Formula, Symmetry, Case, lab value, Method, Remark, Result
Cd8S4SeTe3, Cm, "Ag_Cd defect (site 4 of 8), 12.5% Ag", -, r2SCAN, -, lattice constant a 16.23 Å; lattice constant b 4.229 Å; lattice constant c 15.15 Å; mean distance from the doped site to its 4 nearest neighbours 2.640 Å; change in volume per atom -1.595 %
Ga8RuU2, P4/mmm, -, "a = 4.293, c = 11.059 Å (diffraction)", PBEsol, not the ground state, lattice constant a 4.249 Å; lattice constant c 10.88 Å
Se6TaTe2W3, P-6m2, -, -, r2SCAN+rVV10, -, lattice constant a 3.394 Å; lattice constant c 26.74 Å
AgGaSr2, Amm2, "K_Sr defect (next to 4 Ag and 3 Ga), 1 in 12", -, r2SCAN, -, lattice constant a 4.714 Å; lattice constant b 4.678 Å; lattice constant c 11.54 Å; mean distance from the doped site to its 7 nearest neighbours 3.519 Å; change in volume per atom 0.951 %
Al4Au2SiY, P4/nmm, "Pt_Au defect (5-fold site), 1 in 8", -, r2SCAN, -, lattice constant a 5.933 Å; lattice constant c 8.344 Å; mean distance from the doped site to its 5 nearest neighbours 2.464 Å; change in volume per atom -0.345 %
fcc Fe, -, "Au_Fe defect, 1 in 27", -, r2SCAN, -, lattice constant a 3.674 Å; mean distance from the doped site to its 12 nearest neighbours 2.632 Å; change in volume per atom 1.688 %
Cu3Au-type Pt3Sn, -, "Ge_Pt defect, 1 in 24", -, r2SCAN, -, lattice constant a 4.035 Å; mean distance from the doped site to its 12 nearest neighbours 2.845 Å; change in volume per atom 0.721 %
Fe2O7P2, C2/m, -, -, r2SCAN, -, lattice constant a 6.513 Å; lattice constant b 8.044 Å; lattice constant c 4.680 Å; density 3.946 g/cm³; mean distance to the nearest neighbour 1.619 Å; β of the conventional cell 101.3 °
Pt3Ta, Pmmn, -, "a = 4.56, b = 5.538, c = 4.874 Å (diffraction, on the paper's own axes)", r2SCAN, -, lattice constant a 4.588 Å; lattice constant b 5.573 Å; lattice constant c 4.894 Å; density 20.34 g/cm³; mean distance to the nearest neighbour 2.779 Å; mean distance from Ta to its 12 nearest neighbours 2.804 Å
ordered Sn0.5Ge0.4Si0.1, C2, -, -, r2SCAN, -, lattice constant a 6.086 Å; lattice constant b 30.65 Å; lattice constant c 4.303 Å
rock salt GaN, Fm-3m, "Ru_Ga defect, 1 in 16", -, r2SCAN, -, lattice constant a 4.226 Å; mean distance from the doped site to its 6 nearest neighbours 2.138 Å; change in volume per atom 0.646 %
As2In6NP3, Pm, "Sn_In defect (site 2 of 6), 1 in 12", -, r2SCAN, -, lattice constant a 7.148 Å; lattice constant b 4.132 Å; lattice constant c 10.07 Å; mean distance from the doped site to its 4 nearest neighbours 2.579 Å; change in volume per atom 0.743 %